DFT results

We ran r2SCAN meta-GGA on Y4RuCd (F-43m) and found that its density is 5.98 g/cm³, its energy above competing phases is 1 meV/atom, its cohesive energy is 4.30 eV/atom and its states at Fermi level is 0.85 per eV per atom. When LuCu4Rh3(SO4)8 (C2/m) is calculated with HSE06 hybrid DFT, the volume is 13.9 Å³/atom. When Dy4As3S (I4/mmm) is calculated with r2SCAN meta-GGA, the formation energy is -1.98 eV/atom. When ZrAu4 (Pnma) is calculated with r2SCAN meta-GGA, the formation energy is -0.46 eV/atom. We ran the study of doping limits (r2SCAN, against HSE06's band edges) on Cd2ZnO3 (Imm2) and found that its n-type doping limit below the conduction-band bottom is -2.46 eV and its p-type doping limit above the valence-band top is 0.43 eV. When HfSn7O8(SO4)8 (P-1) is calculated with r2SCANh, the computed band gap is 4.77 eV. When GaAl2N3 (Cm) is calculated with HSE06 hybrid DFT, the computed least direct gap is 4.71 eV, the computed band gap with spin-orbit coupling is 4.71 eV, the density is 4.28 g/cm³ and the energy above competing phases is 6 meV/atom. In experiments on GaAl2N3 (alloy, P63mc), the band gap is 4.87 eV (film, optical transmittance and reflectance). When Ni3Sn-type MoRh3 (0001) is calculated with r2SCAN meta-GGA (remark: on (0001), with the saddle 0.20 eV below the gas), the barrier to splitting gaseous H2O in r2SCAN is 0.00 eV. We ran r2SCAN meta-GGA on Ba8Ca3Nb5O24 (I4/mmm) and found that its largest atomic moment is 0.10 μB, its magnetisation is 0.02 T, its size of the spin polarisation at Fermi level is 80 % and its lead of parallel spins over the best other order is 4 meV per magnetic atom. We ran HSE06 hybrid DFT on CaB4S7 (Pmn21) and found that its computed least direct gap is 3.82 eV. When Pb15Tm8CdSb8O48 (011) (P1) is calculated with r2SCAN meta-GGA, the surface energy is 0.84 J/m2. We ran r2SCAN meta-GGA on FeCo5 (111) (Cmmm) and found that its surface energy is 2.70 J/m2. When YAuTe2 (P3m1) is calculated with r2SCAN+rVV10, the density is 7.40 g/cm³, the energy above competing phases is 120 meV/atom and the cohesive energy is 4.24 eV/atom. We ran r2SCAN meta-GGA on Ti3GaN (130) (Cmcm) and found that its adsorption energy of F by r2SCAN is -2.735 eV. We ran r2SCAN meta-GGA on Ca5MnO6 (C2/m) and found that its net magnetic moment is 0.00 μB/atom. When GdNi7O12 (301) (Im-3) is calculated with r2SCAN meta-GGA, the surface energy is 1.78 J/m2.